formula; space group; system; functional; remark; result; measured
hafnium(IV) sulfide; P-3m1; keeping the HfSe2 lattice; DFT (LDA); -; harmonic average of the effective mass of holes over crystal directions 0.825 m_e; -
Zn3SSe2; P3m1; +0.5% uniaxial strain parallel to [1-100]; GLLB-SC; -; calculated lowest direct bandgap 2.511 eV; -
Al3As2Sb; P3m1; +0.5% (0001) biaxial strain; r²SCAN+D3(BJ); -; m_e* 0.21 m_e; -
V2Ti2S7Se; P3m1; -; PBE+D3(BJ); -; formation energy from the elements -1.16 eV atom⁻¹; -
TlAlF4; I4/mcm; -0.75% biaxial strain in the (110) plane; PET-OMat-S (machine-learned potential); -; "strain-induced change in total energy 0.610 meV atom⁻¹; average in-plane normal stress (+ tensile, − compressive) -0.914 GPa"; -
Ag2PdPbO4; I-4m2; -; SevenNet-l3i5 (machine-learned potential); -; atomic volume 14.3 A^3/atom; -
nitrate of potash phase IV; -; +2% (001) biaxial strain; DFT (LDA); -; "d_max from O to its first coordination shell 1.254 Å; lattice strain perpendicular to the (001) planes -2.017 %"; -
AuAgBr2; R3m; -; DFT (LDA); -; calculated band gap 0.00 eV; -
α2-Ti3Ga; -; -; LAK; doubtful: it includes the strain energy of another functional's geometry; formation energy from the elements -0.29 eV atom⁻¹; -
γ-CuI; F-43m; -; GFN1-xTB (tight binding); -; m_e* 0.16 m_e; electron mass = 0.3 m_e (γ, zincblende)
MgZnF4; P-421m; +3% biaxial strain in the (001) plane; MS2; -; calculated band gap 4.75 eV; -
Li2ScTiRh4; R-3m; -; PET-OMat-S (machine-learned potential); -; bulk modulus K 132 GPa; -
Hf2ZrSnO8; P1; +2.4% uniaxial strain parallel to [001]; PET-OMat-S (machine-learned potential); -; "strain-induced change in total energy 4.002 meV atom⁻¹; longitudinal stress in uniaxial tension (+) or compression (−) 3.791 GPa"; -
perovskite potassium trifluoronickelate; -; -; PBEsol+U; -; maximum atom-resolved spin moment 1.784 μB; ordered moment = 1.9 μB (perovskite, for Ni, neutron diffraction)
scandium orthoaluminate; R32; -0.75% (11-20) biaxial strain; DFT (PBEsol); doubtful; m_e* 1.75 m_e; -
BiVBr6; -; two-dimensional crystal, +1% uniaxial strain along the shortest lattice vector; WC; -; ionisation energy 5.81 eV; -
AuNi3Ag2Sn2; Pmm2; -; DFT (PBE); -; atomic volume 16.0 A^3/atom; -
PbCd4S5; I4/mmm; -; SCAN; -; DOS near E_F (about ±0.2 eV) 0.062 states/eV per atom; -
Li2AuSn; F-43m; -1.2% biaxial strain in the (111) plane; SevenNet-l3i5 (machine-learned potential); -; "strain-induced change in total energy 1.447 meV atom⁻¹; average in-plane normal stress (+ tensile, − compressive) -1.104 GPa"; -
MgZn2O3; P-3m1; -; DFT (r2SCAN); -; calculated lowest direct bandgap 2.370 eV; MgZn2O3 (alloy, P63mc): band gap = 3.99 eV (film, optical transmission)
PdSi2; I4/mcm; -; DFT (r2SCAN); -; DOS near E_F (about ±0.2 eV) 0.335 states/eV per atom; -
4H-SiC; P63mc; -3% biaxial strain in the (0001) plane; DFT (PBE); -; lattice strain perpendicular to the (0001) planes 0.610 %; -
Fe4PbSi3; R3; -; DFT (PBE); -; "DOS near E_F (about ±0.2 eV) 0.831 states/eV per atom; spin polarization around the Fermi energy -75.51 %; maximum atom-resolved spin moment 1.522 μB"; -
GaAlN2; P3m1; +1% uniaxial strain parallel to [0001]; DFT (PBEsol); -; mean strain normal to the load axis -0.190 %; -